We ran LDA on a two-dimensional crystal of WTiTe$_4$ and found that its calculated E$_g$ is 0.00 eV.
When YSc$_2$GaN$_4$ (#139) is calculated with LDA, the directionally averaged hole effective mass (harmonic mean) is 0.396 mₑ.
When HfSSe (#156) (-1.5% biaxial strain in the (0001) plane) is calculated with r2SCAN+D3(BJ), the cell volume per atom is 23.1 Å^3/atom.
We ran LDA on CdZnGa4O8 (F-43m) (at 10 GPa) and found that its calculated E$_g$ is 2.27 eV.
When ordered TiSe$_{0.75}$Te$_{1.25}$ (#156) (on the lattice of Mo4Se3Te5) is calculated with LDA, the density of states within about 0.4 eV of the Fermi energy is 0.809 states/eV per atom.
When Cs$_2$HgS$_2$O$_6$ (#166) is calculated with BLYP, the directionally averaged hole effective mass (harmonic mean) is 7.672 mₑ, the G$_{VRH}$ is 11.38 GPa, the Hill-averaged Young's modulus is 31.14 GPa, the C11 is 70.35 GPa and the C12 is 51.82 GPa.
We ran PBE on LaN (#225) (on the lattice of TmN) and found that its density of states within about 0.2 eV of the Fermi energy is 0.366 states/eV per atom, its G$_{VRH}$ is 70.67 GPa, its Hill-averaged Young's modulus is 196.3 GPa, its C11 is 523.2 GPa, its C12 is 181.3 GPa and its C44 is 35.34 GPa.
When YGa$_3$ (#221) (on the lattice of YAl3) is calculated with optB88-vdW, the Poisson's ratio (Voigt–Reuss–Hill average) is 0.276, the polycrystalline P-wave velocity is 4.292 km s⁻¹, the transverse acoustic velocity v$_T$ in polycrystalline form is 2.387 km s⁻¹ and the elastic Debye temperature θ$_D$ is 294.4 K.
We ran PBEsol+D3(BJ) on ordered Ga$_{0.5}$Al$_{0.5}$Sb (#115) (at 4 GPa) and found that its cell volume per atom is 26.8 Å^3/atom.
When a sheet of InCl3 (on the lattice of InBr3) is calculated with PBE0@PBE, the calculated minimum vertical band gap is 5.819 eV.
When B2 CuPd (#221) (+1% biaxial strain in the (001) plane) is calculated with AM05 (remark: doubtful), the density of states within about 0.2 eV of the Fermi energy is 0.658 states/eV per atom.
When Zn$_2$SnGeO$_6$ (#146) (+0.75% biaxial strain in the (0001) plane) is calculated with SevenNet-l3i5 (machine-learned potential), the cell volume per atom is 10.9 Å^3/atom.
When a two-dimensional crystal of CrGaS$_2$Cl$_2$ is calculated with PBEsol (remark: doubtful), the ionisation energy is 5.94 eV.
We ran r2SCAN+rVV10 on SrBaZr$_2$O$_6$ (#123) and found that its formation energy per atom is -3.69 eV/atom.
We ran r2SCAN+SOC on CeIr5 (P6/mmm) and found that its cell volume per atom is 17.4 Å^3/atom. Measurements on it find a volume of 17.43 Å³/atom (diffraction).
We ran LDA on Si$_3$Ge$_2$Sn (#44) (-1.6% uniaxial strain along [100]) and found that its cell volume per atom is 22.1 Å^3/atom.
When zinc-blende CdS (#216) (at 6 GPa) is calculated with GW (G0W0 from PBE), the calculated minimum vertical band gap is 2.357 eV. Measurements on CdS (cubic, F-43m) at ambient pressure find a band gap of 2.41 eV.
When ordered Si$_{0.5}$Ge$_{2.5}$N$_4$ (#6) (-2.4% biaxial strain in the (001) plane) is calculated with LDA, the average electron effective mass is 0.32 mₑ.
When ordered Mg$_{0.375}$Zn$_{0.625}$O (#44) (-0.75% biaxial strain in the (010) plane) is calculated with rigid-ion Morse (force field), the strain-induced change in total energy is 0.906 meV atom⁻¹ and the ⟨σ$_∥$⟩ (tension positive) is -1.583 GPa.
When VSn$_4$S$_9$Se (#156) is calculated with HSE03, the magnetic moment is 0.07 μB/atom.
When Mg$_2$SnSiN$_4$ (#82) is calculated with LDA, the calculated minimum vertical band gap is 2.674 eV.
When HfNb$_2$TiO$_8$ (#35) (+4.5% biaxial strain in the (010) plane, other dimensions held) is calculated with PBEsol (remark: doubtful: the average over energy may be far from the value at the Fermi level itself, and can even change the other way), the density of states within about 0.4 eV of the Fermi energy is 0.480 states/eV per atom.
We ran PET-MAD-S 1.6 (machine-learned potential) on Nb$_3$Mo$_5$ (#12) and found that its bulk modulus K is 155 GPa.
We ran LDA on Co$_2$Au$_3$In$_3$ (#156) (+1.5% uniaxial strain along [0001]) and found that its cell volume per atom is 18.9 Å^3/atom.
When Li2Sn2C3 (R3m) is calculated with SevenNet-l3i5 (machine-learned potential), the C44 is 31.68 GPa.
When LaCrGe3 (P63/mmc) (-1.5% uniaxial strain along [11-20]) is calculated with r2SCAN, the density of states within about 0.2 eV of the Fermi energy is 0.393 states/eV per atom, the degree of spin polarisation around E$_F$ is 33.16 % and the maximum local spin moment is 2.363 μB. In experiments on unstrained LaCrGe3 (P63/mmc), the ordered moment is 1.22 μB (for Cr, by neutron diffraction).
We ran PBE on Ga3PAs2 (P3m1) (+0.75% shear strain between [0001] and [1-100]) and found that its average electron effective mass is 0.04 mₑ.
When ZnGeN$_2$ (#187) is calculated with optB86b-vdW, the calculated E$_g$ is 0.00 eV. Experimentally, ZnGeN2 (Pna21) has a band gap of 3.3 eV (approximate value).
When Sb$_2$GaAs$_3$ (#119) is calculated with MACE-MPA-0 (machine-learned potential), the formation energy per atom is 0.10 eV/atom.
We ran PET-OMat-S (machine-learned potential) on Ru$_2$CoNiSi$_8$ (#99) and found that its cell volume per atom is 14.1 Å^3/atom.
We ran GW (G0W0 from PBE) on zinc-blende Si$_{0.5}$Sn$_{0.5}$ and found that its calculated minimum vertical band gap is 1.176 eV.
When Pb$_2$SnS$_3$ (#164) is calculated with SevenNet-0 (machine-learned potential), the bulk modulus K is 50 GPa.